Simulation summary

SnSiO4 in Cmmm was studied in PBE+D3, where its volume per atom equals 10.2 Å3/atom.
cubic perovskite SrZrO3 was studied in r²SCAN, where its ρ equals 5.280 g/cm^3, its mean nearest-neighbour distance equals 2.245 angstrom, its lattice parameter along the a axis equals 4.147 angstrom and its mean Sr-site bond distance (CN = 12) equals 2.933 angstrom. In the lab, SrZrO3 (Pm-3m) shows a density of 5.48 g/cm³ (cubic, theoretical density) and a = 4.154 Å (cubic perovskite).
Fe3GeS4O in P-6m2, no. 187 (-1.2% biaxial strain in the (0001) plane) was studied in GGA-PBE, where its magnetic moment per atom equals 1.14 Bohr magnetons per atom.
Mn6AgZnN2 in P4/mmm (+3% uniaxial strain along [110]) was studied in GGA-PBE, where its magnetic moment per atom equals 1.05 Bohr magnetons per atom.
Within GW (G0W0@PBE), wurtzite GaN (+5.4% shear strain between [0001] and [11-20]) is found to have a calculated band-gap energy of 2.59 eV. When unstrained GaN (P63mc) is measured, the band gap is 3.34 eV.
Within GGA-PBE, ordered Ga0.5Al0.5P in R3m, no. 160 is found to have a c33 of 162.9 GPa, a c44 of 43.34 GPa, a Poisson's ratio from the Hill-averaged bulk and shear moduli of 0.244, an empirical-model Hv of 7.409 GPa, a longitudinal wave velocity of the polycrystalline aggregate of 6.779 km s⁻¹ and a transverse wave speed cT in a polycrystalline solid of 3.943 km s⁻¹.
Zn7GeO8 in Cm, no. 8 was studied in DFT-LDA (remark: doubtful: the gap is so narrow that the bands may be inverted), where its hole effective mass mh* harmonically averaged over directions equals 1.736 m_e.
Within r²SCAN, Fe4Ni in C2/m, no. 12 (+3% biaxial strain in the (100) plane) is found to have an electronic density of states at the Fermi level N(EF) of 0.736 states/eV per atom, a spin polarization near the Fermi level of -63.31 % and a maximum local spin moment of 2.949 Bohr magnetons.
In4AsN3 in P-43m was studied in DFT-LDA, where its lowest Γ-point phonon frequency excluding acoustic modes (imaginary reported as negative) equals 83.47 cm^-1.
Within GGA-PBE, ordered Sc0.25Al0.75N in Pm, no. 6 (on the lattice of GaAl3N4) is found to have a calculated minimum vertical band gap of 3.838 eV.
Within r²SCAN, Ti3AlGe2 in P63/mmc, no. 194 (remark: doubtful: it includes the strain energy of another functional's geometry) is found to have a formation energy from the elements of -0.33 eV atom⁻¹.
KNiHf2F11 in C2/m, no. 12 was studied in r²SCAN, where its maximum local spin moment equals 1.800 Bohr magnetons.
Within AM05, NaCl-type LiH (+2% biaxial strain in the (001) plane) is found to have a volume per atom of 8.4 Å3/atom. When unstrained LiH (Fm-3m) is measured, the volume is 8.45 Å³/atom (diffraction).
Cu3PS2Se2 in C2, no. 5 (+4.5% shear strain between [100] and [010]) was studied in GGA-PBEsol, where its lowest Γ-point phonon frequency excluding acoustic modes (imaginary reported as negative) equals 58.34 cm^-1.
TaMo3S8 in Imm2, no. 44 (+1% uniaxial strain along [010]) was studied in vdW-DF-C09, where its DOS within ~0.4 eV of EF equals 0.231 states/eV per atom.
ordered Zr0.5Ti0.5S2 in P-3m1, no. 164 (+1.2% biaxial strain in the (0001) plane) was studied in PBE+D3(BJ), where its elastic strain energy equals 2.660 meV/atom and its mean biaxial stress (tension positive) equals 1.909 GPa.